Calculated properties

* rocksalt scandium(III) nitride (space group Fm-3m): PW91 mean density of states in a window of roughly ±0.2 eV centred on E$_{F}$ 0.025 states/eV per atom
* zinc-blende ZnS (space group F-43m): LDA highest Γ-point phonon frequency of the simulation cell 336.1 cm-1
* Sb$_{2}$SeTe$_{2}$ (space group R3m), isolated sheet, 2 ML: LDA (remark: doubtful) electron affinity 4.37 eV
* disilicon carbide (Si$_{2}$C) (space group Fd-3m): non-SCC DFTB (tight binding) mean atomic volume 16.0 Å³ per atom
* KMgAs (space group P63mc), (11-20) surface, 8.9 Å film: revPBE+D3 (remark: doubtful: it includes the strain energy of another functional's geometry) surface formation energy 0.54 J/m^2
* cobalt disilicide (CoSi$_{2}$) (space group P-3m1), (11-20) face, d$_{slab}$ = 7.0 Å: LDA mean density of states in a window of roughly ±0.2 eV centred on E$_{F}$ 0.764 states/eV per atom
* BaMgC2O6 (space group R-3m), (11-20) surface, 10.1 Å film: HSE06@PBE calculated band gap E$_{g}$ 5.93 eV
* CGe$_{3}$Si$_{4}$ (space group R3m), In replacing Si (next to 4 Ge), with 6.25% indium: r2SCAN unit cell dimension a 3.761 Å, lattice constant c 37.36 Å, doped-site bond distance d$_{avg}$, averaged over the 4 nearest neighbours 2.514 Å, change in cell volume per atom 1.910 %
* β-zirconium monosilicide, (010) face, d$_{slab}$ = 10.0 Å: PBEsol (remark: doubtful: it includes the strain energy of another functional's geometry) surface formation energy 2.20 J/m^2
* indium metal (In) (space group Im-3m), (110) face, d$_{slab}$ = 13.1 Å: PBEsol workfunction 3.95 eV; vs experiment: In (tetragonal, I4/mmm): work function = 4.12 eV
* α-PbO2-type germanium(IV) oxide, (001) face, d$_{slab}$ = 7.2 Å: HSE06@PBE calculated band gap E$_{g}$ 3.82 eV; vs experiment: bulk GeO2 (rutile, P42/mnm): band gap = 4.6 eV (single crystal, spectroscopic ellipsometry)
* ordered In$_{0.4}$Ga$_{0.6}$P (space group Cm), (010) face, d$_{slab}$ = 6.0 Å: HSE06@PBE valence band maximum below the vacuum level 5.75 eV
* Cd$_{2}$MgTe$_{3}$ (space group P3m1), (11-20) face, d$_{slab}$ = 9.3 Å: RPBE electron affinity 3.61 eV
* CaF2 (space group Pnma), (001) surface, 13.9 Å film: revTPSS electron affinity 0.89 eV
* Al$_{2}$Ti (space group Cmmm), (100) face, d$_{slab}$ = 5.9 Å: PBE mean density of states in a window of roughly ±0.2 eV centred on E$_{F}$ 0.683 states/eV per atom
* SiC (space group P-6m2), sheet, 1 layer: HSE06@PBE calculated band gap E$_{g}$ 3.38 eV; vs experiment: bulk SiC (α, P63mc): band gap = 3.1 eV (300 K)
* ordered Cd$_{0.5}$Zn$_{0.5}$GeO$_{3}$ (space group R3): PBE heat of formation -1.46 eV/atom
* CuAlCr4S8 (space group I-4m2), neutral Cr vacancy, 28-atom cell, from the pure elements: PBE formation energy E$_{f}$ 3.06 eV
* MgO (space group Fm-3m): PBE unit cell dimension a 4.250 Å, density 3.488 g/cm^3, average nearest-neighbor distance ⟨d$_{NN}$⟩ 2.125 Å, Mg–neighbour distance averaged over the 6 closest atoms 2.125 Å; vs experiment: a = 4.211 Å (rock salt), density = 3.58 g/cm³ (Irtran 5)
* Ba$_{2}$I$_{2}$O (space group Ibam), Se replacing I, with 25% selenium: PBEsol net spin magnetic moment per cell 1 μ_B, largest single-site spin moment (m$_{max}$) 0.294 μ_B
* Ag$_{3}$Li (space group Pm-3m): revTPSS mean density of states in a window of roughly ±0.4 eV centred on E$_{F}$ 0.296 states/eV per atom
* CoNiSi$_{4}$ (space group R-3m), (11-20) face, d$_{slab}$ = 5.7 Å: PBE (remark: doubtful) mean density of states in a window of roughly ±0.2 eV centred on E$_{F}$ 0.598 states/eV per atom
* titanium(III) phosphide (TiP) (space group Fm-3m), neutral missing Ti atom, 32-atom simulation cell, P-rich chemical potentials: PBEsol (remark: doubtful) formation energy E$_{f}$ 0.36 eV
* Ba$_{2}$O$_{6}$SnTi (space group Fm-3m), Hf replacing Sn, 1 out of 4: PBEsol (remark: doubtful: it includes the strain energy of another functional's geometry) substitution energy -6.28 eV
* NaCl-type indium(II) telluride, (001) face, d$_{slab}$ = 12.6 Å: rVV10 mean density of states in a window of roughly ±0.2 eV centred on E$_{F}$ 0.456 states/eV per atom
* Ca$_{3}$GeS (space group Pnma), N replacing S, with 12.5% nitrogen: HSE06 calculated maximum gap around the Fermi energy 0.860 eV, largest single-site spin moment (m$_{max}$) 0.102 μ_B
* HfO$_{4}$Ta (space group P4/mmm), (101) face, d$_{slab}$ = 8.6 Å: PW91 (remark: doubtful: it includes the strain energy of another functional's geometry) surface formation energy 0.94 J/m^2
* LiLu$_{2}$Pt (space group Fm-3m), (110) face, d$_{slab}$ = 7.2 Å: r2SCAN average nearest-neighbor distance ⟨d$_{NN}$⟩ 2.901 Å, slab thickness between the outermost nuclei 6.853 Å, shortest nearest-neighbor distance 2.765 Å
* NbO$_{5}$Ta (space group P1): r2SCAN density 6.536 g/cm^3, average nearest-neighbor distance ⟨d$_{NN}$⟩ 1.923 Å, unit cell dimension a 7.021 Å, unit-cell edge length b 7.149 Å, lattice constant c 7.232 Å, Ta–neighbour distance averaged over the 5 closest atoms 1.971 Å
* Ba3SrF8 (space group Pm-3m): PET-MAD-S 1.6+D3(BJ) (machine-learned potential) incompressibility 65 GPa
* ordered In$_{0.2}$Ga$_{0.8}$As$_{0.6}$Sb$_{0.4}$ (space group Imm2), (010) face, d$_{slab}$ = 8.5 Å: PBE average nearest-neighbor distance ⟨d$_{NN}$⟩ 2.553 Å, slab thickness between the outermost nuclei 7.277 Å, shortest nearest-neighbor distance 2.460 Å
* ordered In$_{0.25}$Ga$_{0.25}$Al$_{0.5}$P (space group R3m): PBE mean atomic volume 22.2 Å³ per atom